TlSe (I4/mcm), (101) surface, 7.8 Å film by DFT (PBE) => valence band maximum below the vacuum level 4.75 eV
O6 Sn1 Sr2 Ti1 (Fm-3m) by rigid-ion Morse (force field) => volume per atom 12.7 A^3/atom
beta-RuP₄(0 0 1) surface, 18.6 Å film by DFT (PBEsol) => average nearest-neighbor distance ⟨dNN⟩ 2.212 Å, vertical distance between the film's topmost and bottommost nuclei 17.69 Å, separation of the closest pair of atoms 2.162 Å
Mo1 Te2 (P2₁/m), 2D slab, 2 layers by DFT-LDA => WF 4.70 eV; vs experimental value: Mo1 Te2 (1T' (monoclinic), P21/m): work function 4.5 eV (film, UPS)
Fe1 Sb2, (001) slab, about 8 Å thick by AM05 => calculated Eg 0.00 eV
ordered Hf₀.₇₅Zr₀.₂₅N (Pm-3m) by DFT (PBEsol) => N(E) within ~0.4 eV of EF 0.313 states/eV per atom
Ba3 Hf1 O9 Pb2 (P4/mmm) by DFT (r2SCAN) => N(E) within ~0.4 eV of EF 0.030 states/eV per atom
ordered AlP₀.₂₅As₀.₅Sb₀.₂₅ (Pmm2), neutral antimony vacancy (VSb), 32-atom cell by DFT-LDA => net spin magnetic moment per cell 0.926 Bohr magnetons, largest atomic spin magnetic moment 0.265 Bohr magnetons
Cd1 O3 Se1 (Pnma), antimony dopant on a selenium site (SbSe), 25% Sb by DFT (PBEsol) => a-axis length 6.221 Å, b-axis lattice constant 8.115 Å, c-axis length 5.411 Å, ⟨dNN⟩ (dopant site, 3-fold coordination) 1.938 Å, ΔV_atom/V_atom 1.070 %
Mo1 N4 Ta1 W2 (P3m1) by DFT (PBE) => a-axis length 2.869 Å, c-axis length 11.63 Å
Mo1 S4 Se2 W2, 2D slab by PW91 (remark: doubtful) => electron affinity (EA) 4.13 eV
Ga1 Se1 (P-6m2), 2D slab, 3 layers by HSE06@PBE => valence band maximum below the vacuum level 5.67 eV; vs experimental value: Ga1 Se1 (P-6m2): ionisation energy 5.4 eV (ultraviolet photoemission in ultrahigh vacuum)
C3 Hf1 Ta2 (Immm) by DFT (r2SCAN) => ΔHf -0.90 eV per atom
gamma-TeO2 (P212121) by DFT (PBE) => volume per atom 16.9 A^3/atom; vs experimental value: volume 15.23 Å³/atom (diffraction)
ordered Mg₀.₅Zn₀.₅O (Pm), neutral zinc vacancy (VZn) (site 2 of 3), 24-atom cell by DFT (r2SCAN) => average displacement of first-nearest-neighbor atoms away from the defect site 0.213 Å, maximum host-atom displacement 0.245 Å
As3 Ga2 In1(0 1 0) surface (Imm2), 18.7 Å film by DFT (PBEsol) => electron affinity (EA) 4.34 eV